DFT results

## Ba2CaRuSb3 (P2_1/m), compare: mixture
PBEsol against the same mixture relaxed again results
ΔE vs. competing-phase mixture (PBEsol): 95 meV atom⁻¹

## SrY2BiSe6 (P-1)
DFT-r2SCAN results
calculated E_g: 0.00 eV

## GaTi8N4 (I4/m)
r²SCAN+DMFT at 600 K results
percentage of magnetic-ion-derived states at the poorer edge of the DMFT gap E_g, reported as 0 if E_g is zero or set by a wide band: 0.00 %

## HgNb2O6 (Pbcn)
DFT-r2SCAN results
modulus of rigidity: 38 GPa
elastic modulus (E): 103 GPa

## Nb2Mn3Si (P6_3/mmc)
DFT-r2SCAN results
formation energy per atom: -0.31 eV/atom

## InSn2Sb (R3m), (10-14) face
r²SCAN+rVV10 results
surface formation energy: 0.73 J/m2

## Li2Y2Sn2Mo9O24 (R3m)
r²SCAN+rVV10 results
formation energy per atom: -2.35 eV/atom

## CuCrTiO4 (Cm)
r²SCAN+U results
D_calc: 4.95 g/cc
decomposition energy (negative if stable): 47 meV atom⁻¹

## Sr4S3 (R-3m)
the RPA on the rivals' mixture (on r²SCAN's orbitals) results
RPA energy with respect to decomposition products: 52 meV atom⁻¹

## Sb2SiS5 (C2)
r²SCAN+rVV10 results
total magnetic moment per atom: 0.00 Bohr magnetons per atom

## Gd2PdAuSe5 (P2_1/m)
r²SCAN+rVV10 results
formation energy per atom: -1.24 eV/atom

## SrFeAsO (P21/m)
DFT-r2SCAN results
largest local moment: 3.62 Bohr magnetons
magnetization: 0.00 T
abs((N_↑ − N_↓)/(N_↑ + N_↓)) at E_F: 0.00 %
lowest energy among non-FM spin configurations, referenced to FM: -223 meV per magnetic atom

## CaNiScO4 (P2/c)
DFT-HSE06 results
remark: the magnetic order is undecided
total magnetic moment per atom: 0.00 Bohr magnetons per atom

## Ir3O5 (Pmmm)
DFT-r2SCAN results
total magnetic moment per atom: 0.00 Bohr magnetons per atom

## TiNb (Pm-3m)
DFT-r2SCAN results
total magnetic moment per atom: 0.00 Bohr magnetons per atom

## CsHgSI (P2_1/m)
r²SCAN+rVV10 results
formation energy per atom: -0.92 eV/atom

## Sr3ScAs3 (Cmcm)
DFT-r2SCAN results
formation energy per atom: -1.39 eV/atom

## ScOBr (P4/nmm)
DFT-HSE06 results
calculated minimum vertical gap between the valence and conduction bands: 5.22 eV

## cobalt digermanide (Cmce), double counting: fixed, bands: pbesol, kelvin: 600
PBEsol+DMFT at 600 K with a fixed double counting results
percentage of magnetic-ion-derived states at the poorer edge of the DMFT gap E_g, reported as 0 if E_g is zero or set by a wide band: 0.00 %

## BaAg (R-3m), non-spin-polarized
DFT-r2SCAN results
volume per atom: 42.1 Å³ per atom
lab value: BaAg (Pnma): volume = 35.86 Å³/atom (diffraction)

## NbRh2Pd (R-3m), (01-12) surface
DFT-r2SCAN results
surface formation energy: 2.42 J/m2

## Ca3La2N4 (Pnnm)
DFT-r2SCAN results
calculated minimum vertical gap between the valence and conduction bands: 1.62 eV

## AsSe2 (P-1)
G₀W₀@r²SCAN (with r²SCAN's spin-orbit coupling added) results
calculated min. direct gap (G0W0, incl. SOC): 1.77 eV
calculated offset of the smallest direct gap above the band gap in G0W0 with SOC: 0.04 eV

## Mo3Ag2Si5 (P4/nmm)
DFT-r2SCAN results
DOS at the Fermi level: 0.22 per eV per atom